| Formula | Symmetry | Case | experiment | Functional | Remark | Result |
|---|---|---|---|---|---|---|
| Ti4CdAg | P4/mmm, #123 | - | - | GGA-PBEsol | - | resistivity times mean free path, ρλ (in the basal plane) 18.74 10⁻¹⁶ Ω m²; resistivity times mean free path, ρλ (along c) 15.91 10⁻¹⁶ Ω m²; Poisson's ratio (Hill average) 0.324; longitudinal speed of sound in a polycrystal 5.059 km/s; transverse speed of sound in a polycrystal 2.580 km/s; elastic Debye temperature 334.0 K |
| Y2Mn2CoCuGe4 | C222, #21 | - | - | r²SCAN | - | net moment 0.82 μB/atom |
| Sc2As | P4/nmm, #129 | - | - | MACE-MPA-0 (machine-learned potential) | - | energy of formation -0.96 eV/atom |
| Si2GeSSe5 | P3m1 | - | - | HSE | - | calculated smallest direct gap 1.316 eV |
| AuAlS2 | C2/c, #15 | (001) plane strained biaxially by +0.75% | - | PBEsol+D3 | - | energy relative to the unstrained cell 0.844 meV/atom; mean in-plane stress, positive in tension 1.063 GPa |
| Hf4Zr | I4/m | - | - | rev-vdW-DF2 | - | volume 22.0 Å³/atom |
| TaTi2N3 | P31m, #157 | - | - | GGA-PBEsol | - | lowest optical phonon at the zone centre (negative if imaginary) -88.22 cm⁻¹ |
| Ba3SrCd2S6 | Cm, #8 | - | - | r²SCAN | without LO-TO splitting | top optical phonon 273 cm-1 |
| Cu2Ga2O5 | R3m | - | - | SevenNet-l3i5 (machine-learned potential) | without LO-TO splitting | top optical phonon 635 cm-1 |
| TiTa2W5 | I4/mmm, #139 | - | - | HISS+SOC | - | density of states within about 0.2 eV of the Fermi level 0.737 states/eV per atom |
| CuAgCdSiS2Te2 | C2, #5 | - | - | HSE | - | calculated band gap 1.04 eV |
| SrCaPCl | P3m1, #156 | - | - | GGA-PBEsol | - | bulk modulus 37 GPa |
| ordered AlAs0.2Sb0.8 | R3m, #160 | at 3 gigapascals | - | PET-MAD-S 1.6 (machine-learned potential) | - | lowest optical phonon at the zone centre (negative if imaginary) 36.35 cm⁻¹ |
| MgZn3S2Te2 | R3m, #160 | - | - | PET-OMAD-S+D3(BJ) (machine-learned potential) | - | bulk modulus 58 GPa |
| As2Se3 | C2/m, #12 | under uniaxial strain of -1.5% in the [100] direction | - | PET-OMat-S+D3(BJ) (machine-learned potential) | without LO-TO splitting | top optical phonon 246 cm-1 |
| CdZn2STe2 | Imm2, #44 | - | - | GGA-PBEsol | - | volume 26.7 Å³/atom |
| YPt4Ag | F-43m, #216 | - | - | GGA-PBEsol | - | bulk modulus 193 GPa |
| CaMgZn2Al | I-4m2, #119 | - | - | LDA | doubtful: it includes the strain energy of another functional's geometry | energy of formation -0.23 eV/atom |
| Be3Mn3Se4Te2 | P3m1, #156 | - | - | LDA | not the ground state; doubtful: it includes the strain energy of another functional's geometry | energy of formation -0.10 eV/atom |
| BN | F-43m | - | volume = 5.91 Å³/atom (diffraction) | AM05 | - | volume 5.8 Å³/atom |
| Lu2BiAsO8 | C2 | - | - | r²SCAN | - | mean electron mass 0.54 m_e |
| Hf2SnVO8 | Cmm2, #35 | - | - | r²SCAN | doubtful | mean electron mass 5.21 m_e |
| β-Sn | - | (100) plane strained biaxially by -0.8% | - | GFN1-xTB (tight binding) | doubtful | energy relative to the unstrained cell -96.15 meV/atom; mean in-plane stress, positive in tension 3.008 GPa |
| BaMgOPo | P63mc, #186 | (0001) plane strained biaxially by +3% | - | HSE | - | volume 29.6 Å³/atom |
| MgLi2SbS4 | I-42m, #121 | - | - | LDA | - | density of states within about 0.2 eV of the Fermi level 0.412 states/eV per atom |
| yuanjiangite (AuSn) | - | under uniaxial strain of -0.5% in the [0001] direction | - | GAM | without LO-TO splitting | top optical phonon 126 cm-1 |
| Mg3PtAu2 | P4/mmm, #123 | - | - | GGA-PBEsol | without LO-TO splitting | top optical phonon 296 cm-1 |
| Ga3AlN2P2 | Cm, #8 | under uniaxial strain of +0.75% in the [010] direction | - | HSE | - | volume 15.3 Å³/atom |
| BeZnSeTe | R3m, #160 | uniaxial [1-100] strain of +4.5%, laterally clamped | - | TASK | - | calculated band gap 2.43 eV |
| Ag2H6As2IBr | Pm, #6 | - | - | GGA-PBEsol | - | calculated band gap 1.90 eV |
| InGa5As3Sb3 | P3m1 | +2.4% biaxial strain in the (0001) plane | - | r²SCAN | - | lowest optical phonon at the zone centre (negative if imaginary) 32.18 cm⁻¹ |
| Ti6Nb4CoPd | I4/mmm, #139 | - | - | GGA-PBEsol | without LO-TO splitting | top optical phonon 272 cm-1 |